First-principles data

1. BaZn4Sc2O8 [P2/m]: HSE06 hybrid DFT theoretical band-gap energy 3.93 eV
2. Zr2Nb2In [P4/nmm]: r2SCAN with the coupling to phonons r2SCAN Sommerfeld coefficient 23.56 mJ/(mol K²)
3. Sr2Hg2Nb3O10(001) surface [I4/mmm]: r2SCAN+rVV10 specific surface energy 0.36 J/m2
4. La6AgIn3Te2Se12 [P3]: r2SCANh average volume per atom 28.6 A^3/atom
5. NaCu2Ga8 [I4/mmm]: r2SCAN meta-GGA net magnetic moment μ 0.00 μ_B/atom
6. Li4Al2Ti5Nb4O25 [P1]: HSE06 hybrid DFT theoretical band-gap energy 3.86 eV
7. KCaVO4 [P21/c]: HSE06 hybrid DFT net magnetic moment μ 0.00 μ_B/atom
8. Hf2Al4C5 [R-3m]: r2SCAN+D4 B0 201 GPa
9. MgAlAsSe [Pmn21], temperature: 300: r2SCAN+rVV10 c-axis phonon thermal conductivity κph at room temperature (Boltzmann transport equation, r²SCAN meta-GGA) 21.69 W m-1 K-1
10. Ni4SiB [Pnma]: r2SCAN meta-GGA modulus of elasticity in shear 79 GPa, Young's modulus E 214 GPa
11. ScP3O9 (scandium metaphosphate) [Cc], (010) surface plane: r2SCAN meta-GGA (remark: perhaps lowered by a distortion) specific surface energy 1.33 J/m2
12. CsInSb3As [Pnma]: r2SCAN meta-GGA modulus of elasticity in shear 15 GPa, Young's modulus E 37 GPa
13. LaCd2ZnP3 [P63/mmc]: r2SCAN+rVV10 average volume per atom 22.9 A^3/atom
14. Sn2As5 [C2/m], temperature: 300: Boltzmann equation in the hybrid HSE06 orientationally averaged κph at room temperature from the BTE with HSE06 force constants 6.98 W m-1 K-1, LTC in the most thermally resistive direction at room temperature from the phonon Boltzmann equation at the HSE06 level 1.65 W m-1 K-1, lattice thermal conductivity anisotropy ratio κ_max/κ_min at room temperature (BTE, HSE06) 10.02, average phonon broadening relative to mode frequency at room temperature from the BTE with the HSE06 hybrid functional 0.56 %, ratio of coherences' conductivity κC to total lattice thermal conductivity at room temperature (Boltzmann equation, HSE06) 1.13 %
15. TaVO4 [I41md], double counting: following, bands: r2scan, kelvin: 600, wavelength: 633: r2SCAN+DMFT at 600 K with no U on the anions 633 nm optical reflectivity within DMFT 17 %, DMFT absorption coefficient at 633 nm 4.5 per μm, DMFT absorption onset (α = 5 μm⁻¹) in the insulating state 2.3 eV, solar absorptance αs of a 200 nm thick film (DMFT) 51 %
16. AlN (aluminum nitride), temperature: 300, grain: 20: r2SCAN+rVV10 lattice thermal conductivity along the most conductive direction at room temperature (BTE, r2SCAN) 359.45 W m-1 K-1, isotopically pure average lattice thermal conductivity at room temperature (r2SCAN, BTE) 346.82 W m-1 K-1, four-phonon (4ph) share of scattering among the phonons responsible for heat transport at room temperature from the Peierls–Boltzmann equation in r2SCAN 2.1 %, r2SCAN BTE mean free path Λ50 at 50% thermal conductivity accumulation at room temperature 279.5 nm, κph,a (300 K, r2SCAN BTE) 359.45 W m-1 K-1, BTE-calculated b-direction phonon thermal conductivity κph at room temperature in r2SCAN 359.45 W m-1 K-1 [expt.: thermal conductivity 180 W/(m K) (substrate ceramic)]
17. Ca2Mg(CO3)3 [C2221]: r2SCAN meta-GGA average volume per atom 11.6 A^3/atom
18. NiPd2O3 [Cccm]: r2SCAN+U highest magnetic moment on any atom 1.60 μB, saturation magnetisation μ_0M_s 0.00 T, energy change from FM to the most stable non-FM ordering -13 meV per magnetic atom
19. V3P2S [P63/mmc]: r2SCAN meta-GGA majority-minus-minority spin polarisation of the current 0.00 %, min. plasma freq. over all directions 2.58 eV, largest plasma energy ħω_p along any direction 2.59 eV, ρλ product 24.3 10⁻¹⁶ Ω m², resistivity times electron mean free path along the axis where the product is smallest 24.1 10⁻¹⁶ Ω m², ρ × λ (worst-case axis) 24.7 10⁻¹⁶ Ω m²
20. LuSb3O6(010) surface [Pc]: r2SCAN meta-GGA ionization potential 5.67 eV
21. Ba6O5 [P4/mmm]: r2SCAN+rVV10 average volume per atom 23.2 A^3/atom
22. Pd4ZnAl3 [P4/mmm]: r2SCAN, from the optical spectrum plasma frequency ωp of the free electrons 7.55 eV
23. La3Ga3Al2SnO14 [P321]: r2SCAN meta-GGA heat of formation -2.91 eV/atom
24. NaMgBi [Pbca]: r2SCAN meta-GGA heat of formation -0.47 eV/atom
25. Mg3TeSe2 [Cc]: r2SCAN+rVV10 average volume per atom 28.3 A^3/atom
26. MgO (magnesium oxide), (100) surface plane: r2SCAN+rVV10 ionization potential 5.46 eV [expt.: ionisation energy 6.7 eV (rock-salt, (100) face)]
27. cubic scandium nitride, temperature: 300, bands: hse06, carriers: holes, doping: 19: strained cells' levels (r2SCAN, without spin-orbit coupling) DP constant for holes 3.1 eV
28. LuAuSi [F-43m]: r2SCAN meta-GGA average volume per atom 21.1 A^3/atom [expt.: LuAuSi (P-6m2): volume 18.79 Å³/atom (diffraction)]
29. HP-bismuth oxide [P31c]: r2SCAN meta-GGA high-frequency dielectric constant ε∞ (r2SCAN) 6.68
30. alpha-PbO2-type zinc fluoride(111) surface: r2SCAN meta-GGA specific surface energy 0.63 J/m2
31. Mg5Ga6O14 [C2/m]: r2SCAN meta-GGA heat of formation -2.44 eV/atom
32. Be3TeO6 [R-3]: DD-r2SCANH with spin-orbit coupling theoretical band-gap energy 5.90 eV